{"formula": "LaPt", "sg": "Cmcm, No. 63", "xc": "vdW-DF3-opt2", "lattice constant a [Å]": 3.951, "lattice constant b [Å]": 11.091, "lattice constant c [Å]": 4.541, "expt.": "a = 3.974, b = 11.037, c = 4.558 Å (on the paper's own axes)"}
{"formula": "CsBi₃Se₅", "sg": "Pnma, No. 62", "xc": "optB88-vdW", "lattice constant a [Å]": 22.640, "lattice constant b [Å]": 4.193, "lattice constant c [Å]": 12.540, "expt.": "a = 22.74, b = 4.171, c = 12.472 Å (293 K, diffraction, on the paper's own axes)"}
{"formula": "fluorite TbO₂", "sg": "Fm-3m, No. 225", "case": "4f states included as valence states", "xc": "DFT-PBEsol", "lattice constant a [Å]": 5.246, "expt.": "a = 5.22 Å (fluorite type)"}
{"formula": "Er₃Al₅O₁₂ garnet", "xc": "MS2", "lattice constant a [Å]": 11.912, "expt.": "a = 11.983 Å (295 K, diffraction)"}